Compound, Symmetry, System, Method, Remark, Result, experimental value
Ag2Se, P212121, -, DFT (r2SCAN), -, heat of formation -0.13 eV per atom, "formation enthalpy = -43 kJ/mol (298 K, thermochemical tables)"
TaRuSi, Ima2, -, "r²SCAN, with independent particles", -, optical constant k of the film at 365 nm 3.06; film refractive index at 365 nm 3.16, -
YAG (Y3Al5O12), -, -, "r²SCAN, averaged at 300 K, over all directions", -, avg. mh* 3.50 m₀, -
GaPSe2S2, P222, -, r²SCAN+rVV10, -, calculated bandgap 1.87 eV, -
chalcopyrite AgAlSe2, -, -, hybrid DFT (HSE06), -, "highest Γ-point phonon frequency without LO–TO splitting (HSE06) 362 cm-1; Raman scattering efficiency of the strongest peak in the 150–450 cm⁻¹ range (HSE06) 734.7 10⁻⁹ per cm and steradian; total Raman scattering efficiency in the 150–450 cm⁻¹ range (HSE06, LO modes excluded) 838.0 10⁻⁹ per cm and steradian; HSE06 peak area of the strongest Raman mode in the 150–450 cm⁻¹ region, normalized to the area of the entire spectrum 56 %; position of the strongest Raman peak between 150 and 450 cm⁻¹ (HSE06) 173 cm-1", -
Gd3Ni6Al2, Im-3m, (310) face, DFT (r2SCAN), -, surface energy per unit area 1.60 J/m², -
ScIr2B2, Fddd, -, DFT (r2SCAN), -, magnetic moment per atom 0.00 μ_B/atom, -
CoGeS, P21/c, "(100) face, treated as non-magnetic", DFT (r2SCAN), -, surface energy per unit area 1.06 J/m², -
ordered In0.5Ga0.5N, I-42d, -, HSE06+D3, with a line 72% as strong at 522 cm⁻¹, position of the strongest Raman peak (HSE06) 618 cm-1, -
SrZrSi2O7, P21/c, -, DFT (r2SCAN), -, heat of formation -3.35 eV per atom, -
L12 FePt3, Pm-3m, -, DFT (r2SCAN), -, shear modulus 96 GPa; E-modulus 254 GPa, -
RuPSe, P21/c, -, DFT (r2SCAN), -, shear modulus 113 GPa; E-modulus 276 GPa, -
BaSn3S4, Pm, -, r²SCAN+rVV10, -, volume per atom 26.4 Å3/atom, -
ZnBeSe2, I-42d, -, "PBEsol, with HSE06's band energies", -, "μ(m*_DOS/m0)^(3/2) for holes 74 cm²/Vs; hole mobility perpendicular to the c axis in a tetragonal, trigonal or hexagonal crystal 89 cm²/Vs", -
PrMg2Rh, Cmcm, -, DFT (r2SCAN), -, heat of formation -0.45 eV per atom, -
Y3Cu4Si4, Immm, -, DFT (r2SCAN), -, photon-energy span of the hyperbolic band 0.00 eV; chroma C* 2; L* 74; colour coordinate a* 2; b* -1; minimum ħω_p over polarizations 2.43 eV, -